First-principles data

## CdIn<sub>4</sub>Se<sub>7</sub> (C2/c)
PBEsol+D3 results
remark: doubtful: it includes the strain energy of another functional's geometry
E<sub>f</sub>: -0.41 eV/atom

## Ag<sub>3</sub>AsSe<sub>3</sub> (R3c)
LAK results
remark: doubtful: it includes the strain energy of another functional's geometry
E<sub>f</sub>: -0.17 eV/atom
experiment: formation enthalpy = -102 kJ/mol (at 298 K, by electromotive force measurements)